{"compound": "cubic AuNi3", "space_group": "Pm-3m, #221", "method": "SCAN", "net spin moment [μB per atom]": 0.57, "expt.": "Ni0.75Au0.25 (alloy, Fm-3m): saturation moment per atom 0.32 μB (quenched solid solution, from saturation magnetisation extrapolated to 0 K)"}
{"compound": "Cu2FeSiS4", "space_group": "I-42m", "method": "HISS", "remark": "not the ground state", "net spin moment [μB per atom]": 0.50}
{"compound": "tetragonal Fe5SiAs", "space_group": "P4/mmm, #123", "system": "-3% biaxial strain in the (001) plane", "method": "GGA-PBEsol", "net spin moment [μB per atom]": 1.29}
{"compound": "monoclinic ordered PbMnS1.5Te0.5", "space_group": "Pm, #6", "method": "optPBE-vdW", "net spin moment [μB per atom]": 0.00}
{"compound": "ZrTiVS6", "space_group": "Cm", "method": "r2SCAN+D3(BJ)", "net spin moment [μB per atom]": 0.11}
{"compound": "rhombohedral MgScCoNi3", "space_group": "R3m, #160", "method": "LDA", "net spin moment [μB per atom]": 0.19}
{"compound": "Co2Pt2IrAl", "space_group": "P4mm", "method": "HSE06", "net spin moment [μB per atom]": 0.79}
{"compound": "monoclinic TaMnS4", "space_group": "P2/m, #10", "method": "r2SCAN+rVV10", "net spin moment [μB per atom]": 0.64}
{"compound": "tetragonal AgNi2Co3", "space_group": "P4/mmm, #123", "method": "PBEsol+SOC", "net spin moment [μB per atom]": 1.08}
{"compound": "tetragonal YCuMnGe2", "space_group": "I-4m2, #119", "system": "-0.75% uniaxial strain along [110]", "method": "r²SCAN", "net spin moment [μB per atom]": 0.74}
{"compound": "CrRu2Ga", "space_group": "Fm-3m", "system": "on the lattice of CrMn2Ga", "method": "AM05", "net spin moment [μB per atom]": 0.24}
{"compound": "cubic NbRhCo4", "space_group": "F-43m, #216", "method": "r²SCAN", "net spin moment [μB per atom]": 1.21}
{"compound": "trigonal MnSb2O6", "space_group": "P-31m, #162", "method": "r2SCAN+SOC", "net spin moment [μB per atom]": 0.56, "expt.": "saturation moment per atom 0.5444 μB (powder, in a saturating field, 2.4 K, pulsed-field magnetisation up to 25 T)"}
{"compound": "orthorhombic MnTe", "space_group": "Cmc21, #36", "system": "+2.4% uniaxial strain along [100]", "method": "LMBJ", "net spin moment [μB per atom]": 0.00}
{"compound": "tetragonal BaNi2Si2O7", "space_group": "I4/mmm, #139", "method": "AM05", "remark": "not the ground state", "net spin moment [μB per atom]": 0.33}
{"compound": "trigonal Co5Pd", "space_group": "P-3m1, #164", "system": "at 5 GPa", "method": "MVS", "net spin moment [μB per atom]": 1.60}
{"compound": "tetragonal PrRhSi", "space_group": "P4/nmm, #129", "method": "PBEsol+U", "net spin moment [μB per atom]": 0.27}
{"compound": "cubic Fe3S4", "space_group": "Fd-3m, #227", "method": "HSE12", "remark": "doubtful", "net spin moment [μB per atom]": 0.30}
{"compound": "triclinic FeC2N2S2", "space_group": "P-1, #2", "method": "MS1", "net spin moment [μB per atom]": 0.00}
{"compound": "orthorhombic ordered KVBr2.5Cl0.5", "space_group": "Amm2, #38", "system": "on the lattice of Rb2V2Br5Cl", "method": "vdW-DF2", "net spin moment [μB per atom]": 0.60}
{"compound": "tetragonal Cs2MoF5", "space_group": "P4/mmm, #123", "method": "WC", "remark": "not the ground state", "net spin moment [μB per atom]": 0.38}
{"compound": "tetragonal Ti3NbCu2", "space_group": "P4/mmm, #123", "system": "on the lattice of Ti3NbPd2", "method": "HSE06", "net spin moment [μB per atom]": 0.53}
{"compound": "trigonal Hf2VS3Se3", "space_group": "P3m1, #156", "system": "on the lattice of Hf2SnS3Se3", "method": "HISS", "net spin moment [μB per atom]": 0.11}
{"compound": "inverse Heusler Fe2CoSi", "space_group": "F-43m", "system": "-0.75% biaxial strain in the (001) plane", "method": "LDA", "net spin moment [μB per atom]": 1.16, "expt.": "unstrained Fe2CoSi (inverse Heusler Xa (Hg2CuTi type), F-43m): saturation moment per atom 1.248 μB"}